In2Al5As4Bi3 in R3m
functional: DFT-PBEsol
remark: without LO-TO splitting
top zone-centre optical mode: 352 cm-1

HgNaPS4 in I-4
functional: PET-MAD-S 1.6+D3(BJ) (machine-learned potential)
remark: without LO-TO splitting
top zone-centre optical mode: 534 cm-1

SrB2SiS6 in P1
functional: DFT-PBEsol
remark: without LO-TO splitting
top zone-centre optical mode: 711 cm-1

GaTi4Ge in P-6m2
functional: DFT-r2SCAN
remark: without LO-TO splitting
top zone-centre optical mode: 313 cm-1

HfNb5 in C2/m, uniaxial strain ε = -1% along [100]
functional: DFT-r2SCAN
remark: without LO-TO splitting
top zone-centre optical mode: 195 cm-1

InTi2 in Cmcm
functional: HSEsol
remark: without LO-TO splitting
top zone-centre optical mode: 297 cm-1

IrRhZnAl in F-43m, -1.6% biaxial strain in the (110) plane
functional: DFT-PBEsol
remark: without LO-TO splitting
top zone-centre optical mode: 344 cm-1

cesium niobate (CsNbO3) in R3m
functional: SevenNet-l3i5 (machine-learned potential)
remark: without LO-TO splitting
top zone-centre optical mode: 640 cm-1

Cu4PtLa in F-43m
functional: DFT-PBEsol
remark: without LO-TO splitting
top zone-centre optical mode: 272 cm-1

2H β-gallium selenide
functional: PET-OMat-S+D3(BJ) (machine-learned potential)
remark: without LO-TO splitting
top zone-centre optical mode: 299 cm-1
observed: highest zone-centre phonon 306.4 cm⁻¹ (hexagonal layered (beta), single crystal, Raman scattering)

La2H2ClI3 in P3m1
functional: HSE06+D3
remark: without LO-TO splitting
top zone-centre optical mode: 951 cm-1

cubic Laves phase Co2Nb, biaxial ε∥ = +3%, (001) plane
functional: MACE-MPA-0 (machine-learned potential)
remark: without LO-TO splitting
top zone-centre optical mode: 294 cm-1

Y2Pt3CuAl2 in P3m1
functional: DFT-PBEsol
remark: without LO-TO splitting
top zone-centre optical mode: 312 cm-1

cadmium indium selenide (CdIn2Se4) in I4/m
functional: DFT-PBEsol
remark: without LO-TO splitting
top zone-centre optical mode: 232 cm-1

L12 TaCo3 in Pm-3m
functional: DFT (LDA)
remark: without LO-TO splitting
top zone-centre optical mode: 271 cm-1

RbCsCl2 in P4/mmm
functional: PET-MAD-S 1.6+D3(BJ) (machine-learned potential)
remark: without LO-TO splitting
top zone-centre optical mode: 161 cm-1

hcp Cd in P63/mmc, -0.75% uniaxial strain along [11-20]
functional: DFT-HSE06
remark: without LO-TO splitting
top zone-centre optical mode: 104 cm-1

Cd5SSeTe3 in R3m, uniaxial strain ε = +1.6% along [0001]
functional: PET-OMAD-S (machine-learned potential)
remark: without LO-TO splitting
top zone-centre optical mode: 262 cm-1

ZnSn2PbS4 in Cm
functional: DFT-HSE06
remark: without LO-TO splitting
top zone-centre optical mode: 321 cm-1

Ti5S4 in I4/m
functional: DFT-PBEsol
remark: without LO-TO splitting
top zone-centre optical mode: 387 cm-1

Sc2Cu2SeSTe2 in C2
functional: DFT-PBEsol
remark: without LO-TO splitting
top zone-centre optical mode: 372 cm-1

RbLiHgTe2 in I-4m2
functional: DFT-PBEsol
remark: without LO-TO splitting
top zone-centre optical mode: 270 cm-1

TeAsBr in P3m1
functional: BEEF-vdW
remark: without LO-TO splitting
top zone-centre optical mode: 221 cm-1

TaAl2AsO8 in Cmmm
functional: DFT-PBEsol
remark: without LO-TO splitting
top zone-centre optical mode: 882 cm-1

Ir2HfSi2 in I4/mmm
functional: MACE-MPA-0 (machine-learned potential)
remark: without LO-TO splitting
top zone-centre optical mode: 531 cm-1

C2H6Zn in P2_1/c, pressure: 1 GPa
functional: PET-OMat-S+D3(BJ) (machine-learned potential)
remark: without LO-TO splitting
top zone-centre optical mode: 3073 cm-1

VAg3 in Pm-3m, on the lattice of VPd3
functional: DFT-HSE06
remark: without LO-TO splitting
top zone-centre optical mode: 258 cm-1

Zr2C in P-3m1, on the lattice of Nb2C
functional: DFT (LDA)
remark: without LO-TO splitting
top zone-centre optical mode: 644 cm-1

AlRe6Ge in Pm-3
functional: DFT-r2SCAN
remark: without LO-TO splitting
top zone-centre optical mode: 347 cm-1

B4N2AsP in Pm, pressure: 4.5 GPa
functional: DFT-HSE06
remark: without LO-TO splitting
top zone-centre optical mode: 1066 cm-1

W2Ta3 in R-3m
functional: DFT-HSE06
remark: without LO-TO splitting
top zone-centre optical mode: 193 cm-1

Rb3CsSe2 in P-4m2
functional: DFT-PBEsol
remark: without LO-TO splitting
top zone-centre optical mode: 107 cm-1